Simulation summary

An atomically thin sheet of Sc2Se2Te was studied in HSE03, where its calculated E_gap equals 1.07 eV.
In2GaAlO6 in R3 was studied in DFT-PBE, where its calculated E_gap equals 1.94 eV.
Within DFT-PBE, WOS in Cmmm (+1% uniaxial strain along [100]) is found to have a calculated E_gap of 0.00 eV.
Within GW (G₀W₀@PBE), zinc-blende ZnS in F-43m (-1.6% uniaxial strain along [110]) is found to have a calculated E_gap of 3.07 eV. In the lab, unstrained ZnS (zincblende, F-43m) shows a band gap of 3.68 eV (300 K).
Within DFT-PBE, Mo3SiC4 in P-43m, #215 (constrained to the Sn3SiC4 lattice) is found to have a calculated E_gap of 0.00 eV.
ordered In0.75Ga0.25Se in P3m1, #156 was studied in PBEsol+D3(BJ), where its calculated E_gap equals 0.24 eV.
Ga3InSe3S in P3m1, #156 (under biaxial strain of -2.4% in the (0001) plane, other dimensions fixed) was studied in HSE06@PBE, where its calculated E_gap equals 1.88 eV.
Within PW91, Hf2CaBaO6 in Pmm2, #25 is found to have a calculated E_gap of 3.58 eV.
Within DFT (LDA), CdCl2-type CoCl2 is found to have a calculated E_gap of 0.00 eV. In experiments on it, the optical gap is 3.35 eV (single crystal, charge-transfer absorption edge).
Ti4Si3Ge in P2/m was studied in rev-vdW-DF2, where its calculated E_gap equals 0.00 eV.
Within HSE06@PBE, Mg2GeO4 in P-3m1, #164 (+1.6% uniaxial deformation along [11-20]) is found to have a calculated E_gap of 5.39 eV. Experimentally, Mg2GeO4 (spinel, Fd-3m) has an optical gap of 5.1 eV (film, spectroscopic ellipsometry).
Within GW (G₀W₀@PBE), alpha-PbO in P4/nmm is found to have a calculated E_gap of 1.83 eV. Experimentally, PbO (P4/nmm) has a band gap of 1.9 eV (tetragonal, indirect).
Within DFT-PBEsol, MgHfSi2O7 in C2 is found to have a calculated E_gap of 4.75 eV.
HfWO5 in I4mm (on the lattice of TiWO5) was studied in AM05, where its calculated E_gap equals 1.61 eV.
SnPbCs2I6 in P4/m, #83 (external pressure of 6 GPa) was studied in DFT (LDA), where its calculated E_gap equals 0.00 eV. Measurements on SnPbCs2I6 (alloy, Pnma) find a band gap of 1.35 eV (film, optical absorption onset).
zincblende InP in F-43m, #216 was studied in GW (G₀W₀@PBE), where its calculated E_gap equals 1.17 eV. Experimentally, it has a band gap of 1.35 eV (sphalerite, at Γ).
Within DFT-PBE, SiC7 in P-43m, #215 (biaxial ε∥ = +2%, (001) plane) is found to have a calculated E_gap of 2.17 eV.
WMoSe4 in P-6m2 (-2.25% uniaxial strain along [0001], other dimensions held) was studied in PBE0@PBE, where its calculated E_gap equals 1.71 eV. When Mo0.5W0.5Se2 (monolayer, P63/mmc) is measured, the optical gap is 1.65 eV (monolayer, 12 K, photoluminescence).
ordered GeS0.125Se0.875 in Pm, #6 (biaxial ε∥ = -1.2%, (001) plane) was studied in HSE06@PBE, where its calculated E_gap equals 1.00 eV.
ReSnS4 in P2/m, #10 (external pressure of 6 GPa) was studied in rSCAN, where its calculated E_gap equals 0.00 eV.
Ni5Pd4Fe2Mn in Pmmm, #47 was studied in DFT-PBEsol, where its calculated E_gap equals 0.00 eV.
GaInZr2N4 in Cmmm (on the lattice of ScInZr2N4) was studied in DFT (r2SCAN), where its calculated E_gap equals 0.00 eV.
Within DFT (r2SCAN), Ga3InN3Sb in Pmm2, #25 (+0.8% uniaxial deformation along [100]) is found to have a calculated E_gap of 0.00 eV.
ordered WS1.25Se0.75 in P1, #1 was studied in LAK, where its calculated E_gap equals 1.09 eV.